Simulation summary

tetragonal Fe2B (I4/mcm) (at 16 GPa) was studied in r2SCAN+rVV10, where its average DOS within approximately ±0.2 eV of the Fermi level equals 0.491 states/eV per atom, its electron spin polarization in an energy window around E_F equals -38.18 % and its maximum site-projected spin moment equals 2.327 Bohr magnetons. Measurements on Fe2B (tetragonal CuAl2-type, I4/mcm) at ambient pressure find an ordered moment of 1.9 μB (for Fe).

Li2Al2SeTe3 (C2) was studied in PET-MAD-S 1.6 (machine-learned potential), where its Debye temperature (elastic) equals 217.4 K.

Within HSE06+D3(BJ), hexagonal SSnTe (P63mc) (ε = +2% along [1-100], all other strain components zero) (remark: without LO-TO splitting) is found to have a highest-frequency Γ mode without LO–TO splitting of 294 1/cm.

Within HSE03, monoclinic MnNi2Pd (C2/m) (remark: doubtful: it relaxed to a cell whose proportions differ from the given one's by over 8%) is found to have an average DOS within approximately ±0.4 eV of the Fermi level of 0.352 states/eV per atom, an electron spin polarization in an energy window around E_F of -32.17 % and a maximum site-projected spin moment of 4.255 Bohr magnetons.

Within r2SCAN meta-GGA, GaB2N2P (I-4m2) (-0.5% biaxial strain in the (110) plane) is found to have a volume of 9.6 Å³/atom.

orthorhombic MgSeTe4Zn4 (Imm2) (under uniaxial strain of -1.2% in the [001] direction) was studied in M06-SX, where its calculated smallest valence-to-conduction band gap at the same k-point equals 2.400 eV.

tetragonal BeGe2MgP4 (I-4) (+1% (110) biaxial strain) was studied in HSE06 hybrid DFT, where its volume equals 19.9 Å³/atom.

tetragonal Cu2HgS4Si (I-42m) was studied in DFT-LDA, where its conduction-band effective mass equals 0.13 m_e.

tetragonal CoV2 (I4/mcm) (lattice fixed to that of Ta2Co) was studied in r2SCAN meta-GGA, where its average DOS within approximately ±0.2 eV of the Fermi level equals 1.490 states/eV per atom.

Within MS2, rhombohedral BeS2Zn (R3m) (+0.8% (0001) biaxial strain) is found to have a volume of 17.0 Å³/atom.

Within GGA-PBEsol, orthorhombic Au2SnY2 (Immm) (lattice fixed to that of Y2Pt2Sn) is found to have a lowest ω_opt(Γ) (< 0 if imaginary) of 21.31 1/cm.

tetragonal Al4InPt5 (P4/mmm) was studied in MACE-MPA-0 (machine-learned potential), where its lowest ω_opt(Γ) (< 0 if imaginary) equals 19.02 1/cm.

Within DFT-LDA, LiLa2NbO6 (P21/c) (+0.5% biaxial strain in the (001) plane) is found to have a calculated bandgap of 3.35 eV.

Within GGA-PBEsol, rhombohedral Cd3Hg2SeTe4 (R3m) is found to have a lowest ω_opt(Γ) (< 0 if imaginary) of 16.88 1/cm, a κ_l,avg (300 K) of 1.700 W m⁻¹ K⁻¹, a basal-plane (⊥ c) lattice thermal conductivity at T = 300 K of 1.893 W m⁻¹ K⁻¹ and an average lattice thermal conductivity of the isotopically pure crystal at 300 K of 1.710 W m⁻¹ K⁻¹.

orthorhombic Au3Ca2Si (Pmm2) was studied in GGA-PBEsol, where its volume equals 21.1 Å³/atom.

Ta2ZrTiN4 (Cmmm) was studied in HSE06 hybrid DFT (remark: doubtful: it includes the strain energy of another functional's geometry), where its ΔE_f equals -1.41 eV per atom.

Within r2SCAN meta-GGA, orthorhombic Ag4HfMg (Cmmm) (pressurized to 3 GPa) (remark: without LO-TO splitting) is found to have a highest-frequency Γ mode without LO–TO splitting of 243 1/cm.

Within rev-vdW-DF2, trigonal NbSe4Ti (P-3m1) is found to have an average DOS within approximately ±0.2 eV of the Fermi level of 0.515 states/eV per atom, a G_VRH of 27.06 GPa, a Young's modulus (Voigt–Reuss–Hill average) of 66.38 GPa, a C11 of 123.2 GPa, a C12 of 27.72 GPa and a C13 of 15.34 GPa.

trigonal Ag2BaSe2 (P-3m1) (lattice fixed to that of SrAg2Se2) was studied in PET-OMAD-S (machine-learned potential), where its lowest ω_opt(Γ) (< 0 if imaginary) equals 50.31 1/cm.

Bi2S3 (P21/m) was studied in PET-OMat-S (machine-learned potential) (remark: without LO-TO splitting), where its highest-frequency Γ mode without LO–TO splitting equals 254 1/cm.

monoclinic La2NbSe8Ta (C2) was studied in BEEF-vdW, where its calculated smallest valence-to-conduction band gap at the same k-point equals 0.365 eV.

Y4SeS3Te2 (C2) was studied in SevenNet-l3i5 (machine-learned potential), where its bulk modulus equals 42 GPa.

orthorhombic Al3NbTa2Ti3W3 (Cmm2) was studied in PET-OMAD-S (machine-learned potential), where its volume equals 16.2 Å³/atom.

cubic Ag4PdYb (F-43m) was studied in r2SCAN meta-GGA (remark: without LO-TO splitting), where its highest-frequency Γ mode without LO–TO splitting equals 264 1/cm.

Within DFT-LDA, rhombohedral CHf2Sn (R3m) is found to have a calculated bandgap of 0.00 eV.

Within r2SCAN meta-GGA, rhombohedral In2N5Sc3 (R3m) is found to have a volume of 14.9 Å³/atom.

Within GGA-PBEsol, Ti2B (R3m) is found to have an ab-plane electron-phonon resistivity at 300 K of 48.20 uOhm cm, an e-ph resistivity at 300 K (I ∥ c) of 252.8 uOhm cm, an electron-phonon coupling strength λ of 0.749 and a mean free path l_e of conduction electrons at 300 K of 2.954 nm.

Within GGA-PBEsol, rhombohedral CdMgO2 (R-3m) (-1% (0001) biaxial strain) is found to have a strain-induced change in total energy of 2.062 meV atom⁻¹ and an average in-plane normal stress (+ tensile, − compressive) of -2.788 GPa.

monoclinic Au2CdSe2SiTe2 (C2) was studied in GGA-PBEsol, where its volume equals 26.0 Å³/atom.

L12 AgPt3 (Pm-3m) (under uniaxial strain of +1.6% in the [001] direction) was studied in HSE06 hybrid DFT, where its volume equals 15.6 Å³/atom. Experimentally, unstrained AgPt3 (Pm-3m) has a volume of 14.83 Å³/atom (diffraction).

Within HSE03, cubic AgCoGaZn (F-43m) (lattice fixed to that of IrCoZnGa) is found to have a calculated bandgap of 0.00 eV.

rhombohedral As2Ga3In2Sb3 (R3m) (-0.5% (10-10) biaxial strain) was studied in r2SCAN meta-GGA, where its strain-induced change in total energy equals 0.386 meV atom⁻¹ and its average in-plane normal stress (+ tensile, − compressive) equals -0.488 GPa.